DFT results

Measurements on Ag5PS4Cl2 (Amm2) find a volume of 21.53 Å³/atom (diffraction). We ran r2SCAN on Ag5PS4Cl2 (space group Amm2) and found that its average volume per atom is 21.5 Å³ per atom.
When ordered Hg0.5Mg0.5S (space group P3m1) is calculated with PBE, the bulk elastic modulus is 53 GPa.
We ran PBE on HfGeO4 (space group P4/mmm) and found that its ρ is 8.477 g cm⁻³, its average nearest-neighbor distance ⟨d_NN⟩ is 2.141 Å, its lattice constant a is 3.521 Å, its c is 4.980 Å and its avg. NN distance at the Ge site (8 neighbors) is 2.133 Å.
We ran GFN1-xTB (tight binding) on ordered MoS1.75Se0.25 (space group Cm) (uniaxial ε_[010] = +1.5%, ε_⊥ = 0) (remark: doubtful: it relaxed to a cell whose proportions differ from the given one's by over 8%) and found that its computed band gap E_g is 0.80 eV.
When Mo3Ag (space group Pm-3n) is calculated with PET-OMat-S (machine-learned potential), the E_form is 0.41 eV/atom.
We ran HSE06 on Sr2InVO6 (space group Fm-3m) and found that its computed minimum vertical band gap is 3.193 eV.
We ran LDA on ScSe (space group P-3m1) and found that its density of electronic states g(E) within roughly 0.4 eV on either side of the Fermi level is 0.475 states/eV per atom.
When SiO2 (P42/mnm) is measured, the C33 is 776 GPa (stishovite (rutile structure), 298 K), the C44 is 252 GPa (stishovite (rutile structure), 298 K), the Poisson's ratio is 0.217 (single crystal, Hill average of measured single-crystal constants), the longitudinal speed of sound is 11.92 km/s (stishovite, 300 K), the transverse speed of sound is 7.12 km/s (stishovite, polycrystal, 298 K, ultrasonic interferometry) and the Debye temperature is 1217 K (stishovite, 298 K, from elastic constants, from room-temperature elastic moduli). When stishovite (SiO2) (space group P42/mnm) is calculated with PBE, the c33 is 689.9 GPa, the c44 is 226.6 GPa, the VRH Poisson's ratio is 0.202, the polycrystalline P-wave velocity is 11.37 km s⁻¹, the aggregate shear-wave velocity V_S is 6.948 km s⁻¹ and the θ_D from the mean sound velocity is 1139 K.
We ran PBEsol on ordered Sc0.6In0.4N (space group R-3m) (-0.8% (0001) biaxial strain) (remark: doubtful: the differences between the cells may be largely numerical noise or rounding) and found that its hole effective mass (harmonic mean over directions) is 0.398 m0.
When ScZn3Ag4 (space group Im-3m) is calculated with PBE, the ρ is 8.059 g cm⁻³, the average nearest-neighbor distance ⟨d_NN⟩ is 2.823 Å, the lattice constant a is 6.520 Å and the avg. NN distance at the Zn site (8 neighbors) is 2.823 Å.
When a 2D sheet of In2GaBi3S9 is calculated with HSEsol (remark: doubtful), the E_vac − E_CBM is 4.47 eV.
We ran PET-OMat-S (machine-learned potential) on PbSiGe2 (space group P1) (ordering with P1 symmetry, 58% of pairs unlike) and found that its aggregate shear-wave velocity V_S is 2.130 km s⁻¹ and its θ_D from the mean sound velocity is 234.9 K.
Experiment gives Cs2AgInCl6 (Fm-3m) a = 10.47 Å (cubic double perovskite (elpasolite), 300 K, powder XRD). When Cs2AgInCl6 double perovskite is calculated with PBEsol, the lattice constant a is 10.38 Å, the ρ is 4.164 g cm⁻³ and the average nearest-neighbor distance ⟨d_NN⟩ is 2.772 Å.
In experiments on CoSi2 (Fm-3m), the Young's modulus is 160 GPa, the C11 is 225 GPa (single crystal, 298 K, ultrasonic), the C12 is 138 GPa (single crystal, 298 K, ultrasonic) and the C44 is 84 GPa (single crystal, 298 K, ultrasonic). When fluorite-type CoSi2 (space group Fm-3m) is calculated with PET-OMAD-S (machine-learned potential), the G_VRH is 84.22 GPa, the E_VRH is 220.8 GPa, the c11 is 278.4 GPa, the c12 is 152.5 GPa and the c44 is 102.4 GPa.
We ran PBEsol on LiMnO2 (space group Fddd) (-1.5% biaxial strain in the (001) plane) and found that its largest O–ligand distance in the first coordination shell is 2.346 Å and its (001) out-of-plane strain is 2.077 %.
When SrPbTi2O6 (space group P4/mmm) (-2.4% (001) biaxial strain) is calculated with RPBE, the computed minimum vertical band gap is 1.974 eV.